Within PW91, Ti3Ru5 (Im-3m, #229) is found to have a DOS within ~0.2 eV of E_F of 0.919 states/eV per atom, a spin polarisation in the vicinity of the Fermi level of -17.46 % and a largest atomic spin magnetic moment of 0.875 μB. Within PBE+D3, LiAg2Ga (Fm-3m) is found to have a DOS within ~0.2 eV of E_F of 0.266 states/eV per atom and a mean magnitude of the group velocity on the Fermi surface of 12.35 10⁵ m/s. Within LDA, Cr (Im-3m, #229) is found to have a DOS within ~0.2 eV of E_F of 0.675 states/eV per atom and a mean magnitude of the group velocity on the Fermi surface of 5.608 10⁵ m/s. Within WC, IrAgCuIn (Pmmm, #47) (-1.5% (001) biaxial strain) is found to have a DOS within ~0.2 eV of E_F of 0.265 states/eV per atom and a mean magnitude of the group velocity on the Fermi surface of 6.817 10⁵ m/s. Cu2CdZnO4 (Pm, #6) was studied in AM05, where its DOS within ~0.2 eV of E_F equals 0.783 states/eV per atom and its largest atomic spin magnetic moment equals 0.000 μB. Within r²SCAN, FeCo2Ni3 (P4mm, #99) is found to have a DOS within ~0.2 eV of E_F of 0.834 states/eV per atom, a spin polarisation in the vicinity of the Fermi level of -70.27 % and a largest atomic spin magnetic moment of 2.827 μB. WC-type NbN was studied in GGA-PBEsol, where its DOS within ~0.2 eV of E_F equals 0.116 states/eV per atom. Hf2TaTiSi4 (Pm, #6) was studied in r2SCAN+SOC, where its DOS within ~0.2 eV of E_F equals 0.391 states/eV per atom. Within LDA, SnSi3Ge4 (P3m1) (+1.5% shear strain between [0001] and [1-100]) is found to have a DOS within ~0.2 eV of E_F of 0.106 states/eV per atom, a strain energy of 0.613 meV atom⁻¹ and a tangential stress of 0.583 GPa. Within GGA-PBE, Hf2N (P42/mnm, #136) (+1.5% (001) biaxial strain) is found to have a DOS within ~0.2 eV of E_F of 0.410 states/eV per atom. Within r²SCAN, ScTaVCo (P4mm, #99) (same cell size and shape as ScTaMnCo) is found to have a DOS within ~0.2 eV of E_F of 0.555 states/eV per atom, a mean magnitude of the group velocity on the Fermi surface of 3.456 10⁵ m/s, a spin polarisation in the vicinity of the Fermi level of 24.60 % and a largest atomic spin magnetic moment of 1.637 μB. In2PSb (R3m) was studied in GGA-PBEsol, where its DOS within ~0.2 eV of E_F equals 0.047 states/eV per atom. Within LAK, MgZn (Pm-3m, #221) is found to have a DOS within ~0.2 eV of E_F of 0.286 states/eV per atom and a mean magnitude of the group velocity on the Fermi surface of 13.14 10⁵ m/s. Within GGA-PBE, W2MoSi6 (C2/m) (-3% biaxial strain in the (001) plane) is found to have a DOS within ~0.2 eV of E_F of 0.100 states/eV per atom, a strain energy of 41.95 meV atom⁻¹ and a direction-averaged in-plane stress σ_ip (positive for tension) of -17.14 GPa. Pd2MnNiO4 (P2/m, #10) (same cell size and shape as Pd2CoNiO4) was studied in optB88-vdW, where its DOS within ~0.2 eV of E_F equals 0.493 states/eV per atom, its spin polarisation in the vicinity of the Fermi level equals -16.10 % and its largest atomic spin magnetic moment equals 2.468 μB. L10 CoNi (P4/mmm) was studied in GGA-PBEsol, where its DOS within ~0.2 eV of E_F equals 1.087 states/eV per atom, its mean magnitude of the group velocity on the Fermi surface equals 3.413 10⁵ m/s, its spin polarisation in the vicinity of the Fermi level equals -73.92 % and its largest atomic spin magnetic moment equals 1.765 μB. When CoNi (alloy, Fm-3m) is measured, the ordered moment is 1.8 μB (for Co, neutron diffuse scattering).